Computed values

| Crystal | Symmetry | Theory | Result | experimental value |
|---|---|---|---|---|
| CsCl-type GaRu | - | PET-OMAD-S (machine-learned potential) | G_Hill 89.58 GPa; Young's modulus (Voigt–Reuss–Hill average) 234.8 GPa; C11 296.9 GPa; C12 161.2 GPa; C44 107.9 GPa; maximum zone-centre phonon frequency ω_max of the modelled cell 257.1 1/cm | - |
| Zn3BeSeTe3 | Amm2, no. 38 | MACE-MPA-0 (machine-learned potential) | G_Hill 25.05 GPa; Young's modulus (Voigt–Reuss–Hill average) 64.93 GPa; Poisson's ratio (Voigt–Reuss–Hill average) 0.296; longitudinal acoustic velocity (polycrystalline average) 4.065 km/s; transverse elastic wave velocity in the polycrystal 2.187 km/s; θD from the mean sound velocity 244.0 K | - |
| In4AuNi | P4/mmm, no. 123 | SevenNet-0 (machine-learned potential) | G_Hill 15.18 GPa; Young's modulus (Voigt–Reuss–Hill average) 42.27 GPa; C11 85.31 GPa; C12 53.44 GPa; C13 55.33 GPa; C33 88.99 GPa | - |
| Zr3MgO | Pm-3m, no. 221 | HSE | G_Hill 19.63 GPa; Young's modulus (Voigt–Reuss–Hill average) 55.97 GPa; C11 135.0 GPa; C12 121.5 GPa; C44 38.55 GPa; Poisson's ratio (Voigt–Reuss–Hill average) 0.426 | - |
| ZrHfLa2O7 | Cm, no. 8 | MACE-MPA-0 (machine-learned potential) | G_Hill 24.00 GPa; Young's modulus (Voigt–Reuss–Hill average) 66.28 GPa; maximum zone-centre phonon frequency ω_max of the modelled cell 704.0 1/cm; mixing energy relative to La2Zr2O7 and La2Hf2O7 in the C2/m structure -0.878 meV atom⁻¹; Poisson's ratio (Voigt–Reuss–Hill average) 0.381; longitudinal acoustic velocity (polycrystalline average) 4.817 km/s | - |
| B2 nickel monoaluminide | Pm-3m, no. 221 | PET-OMAD-S (machine-learned potential) | G_Hill 61.54 GPa; Young's modulus (Voigt–Reuss–Hill average) 163.1 GPa; C11 187.7 GPa; C12 139.6 GPa; C44 113.2 GPa; maximum zone-centre phonon frequency ω_max of the modelled cell 349.7 1/cm | shear modulus = 71.5 GPa (polycrystal, 295 K), Young's modulus = 184 GPa (single crystal, aggregate average of measured single-crystal constants), C11 = 211.5 GPa (B2), C12 = 135.4 GPa (single crystal), C44 = 116 GPa |
| NbInTlRbTe4 | I222, no. 23 | PET-OMat-S (machine-learned potential) | G_Hill 4.20 GPa; Young's modulus (Voigt–Reuss–Hill average) 11.42 GPa; Poisson's ratio (Voigt–Reuss–Hill average) 0.358; longitudinal acoustic velocity (polycrystalline average) 1.892 km/s; transverse elastic wave velocity in the polycrystal 0.889 km/s; θD from the mean sound velocity 87.61 K | - |
| Hf4GaSi | I422 | MACE-MPA-0 (machine-learned potential) | G_Hill 72.30 GPa; Young's modulus (Voigt–Reuss–Hill average) 184.6 GPa; C11 218.2 GPa; C12 123.6 GPa; C13 88.67 GPa; C33 207.6 GPa | - |